* BaTl2O2 (No. 166), neutral oxygen vacancy: r2SCAN+rVV10 change of the net moment by a vacancy 0.00 μB
* Cu3Au-type Cu3Pd: r2SCAN+rVV10 density 10.09 g/cm³, energy above competing phases -10 meV/atom, cohesive energy 4.31 eV/atom, states at Fermi level 0.37 per eV per atom
* Sn3FeMn2 (No. 65): r2SCAN+rVV10 net magnetic moment 0.00 μB/atom
* Ca3MgFe2C6O18 (No. 2): r2SCAN+U formation energy -2.18 eV/atom
* sulvanite-type Cu3VTe4 (P-43m), (100) surface: the study of adsorption in HSE06+D4 (starting from r2SCAN+rVV10's structures) adsorption energy of O by HSE06+D4 1.29 eV, adsorption energy of S by HSE06+D4 0.30 eV, adsorption energy of O less that of S by HSE06+D4 0.991 eV
* NbTiAs (No. 62): DFT-r2SCAN volume 16.2 Å³/atom
* 1T-TiSeS: optB86b-vdW formation energy -1.28 eV/atom
* Sc16In15AlO48 (R3): r2SCANh volume 12.0 Å³/atom
* Mo3Ni2Se4 (No. 2): DFT-r2SCAN formation energy -0.42 eV/atom
* RbAg3Sb2 (C2/m): DFT-r2SCAN net magnetic moment 0.00 μB/atom
* Ru2Si (No. 62): DFT-r2SCAN density 9.81 g/cm³, energy above competing phases 40 meV/atom, cohesive energy 6.14 eV/atom, states at Fermi level 0.73 per eV per atom; vs measured: density = 9.75 g/cm³ (orthorhombic)
* AuPt7(3 3 1) surface (No. 225): DFT-r2SCAN surface energy 1.79 J/m2
* ZnBeS2 (I-42d): DFT-r2SCAN density 3.42 g/cm³, energy above competing phases 13 meV/atom, cohesive energy 3.88 eV/atom
* Na2Mg5(PO4)4 (P-1): DFT-r2SCAN formation energy -2.78 eV/atom
* SbSi15F64 (No. 215): rev-vdW-DF2 density 2.24 g/cm³, energy above competing phases 23 meV/atom
* Hf8C2N3(1 1 0) surface (No. 12): DFT-r2SCAN surface energy 2.33 J/m2
* ScRbO2 (No. 166): DFT-HSE06 calculated least direct gap 5.32 eV
* Al5Ge (Cmmm), (151) surface: DFT-r2SCAN work function 4.23 eV
* Sc2NbN3 (I4/mmm): DFT-r2SCAN shear modulus 179 GPa, Young's modulus 434 GPa
* Cu2Ag2O3 (No. 141), neutral oxygen vacancy: DFT-r2SCAN change of the net moment by a vacancy 0.00 μB
* uranyl divanadate (U2V2O11) (No. 14): DFT-r2SCAN volume 16.1 Å³/atom; vs measured: volume = 15.70 Å³/atom (diffraction)
* Ca5Ga6O14 (Cmc21): PBEsol-1/2 excess of the least direct gap over the band gap in PBEsol-1/2 0.00 eV
* Ca8Mg8(AsO4)7(SeO4)F8 (C2): r2SCANh volume 12.1 Å³/atom
* Pb3SnTe4 (R-3m): r2SCAN+rVV10 formation energy -0.43 eV/atom
* Ba11Sr4ScO16 (I4/mmm), (301) surface: DFT-r2SCAN surface energy 0.49 J/m2
* silver tantalate (AgTaO3) (No. 12): DFT-HSE06 calculated least direct gap 3.26 eV, calculated band gap with spin-orbit coupling 3.21 eV
* Cd2Ge2SbAs3 (No. 5): r2SCAN+rVV10 bulk modulus 59 GPa
* HfVF6 (Fm-3m): DFT-r2SCAN net magnetic moment 0.00 μB/atom
* RuTaB(2 0 1) surface (No. 51): DFT-r2SCAN work function 4.60 eV
* Pt2MgTb2 (No. 127): DFT-r2SCAN formation energy -1.14 eV/atom
* 6H-ZnBa3Sb2O9: HSE06 with spin-orbit coupling where it matters, at 300 K density-of-states mass of the electrons in HSE06 0.32 mₑ
* BaSc2Se4O12 (No. 2): DFT-HSE06 calculated least direct gap 5.65 eV, calculated band gap with spin-orbit coupling 5.63 eV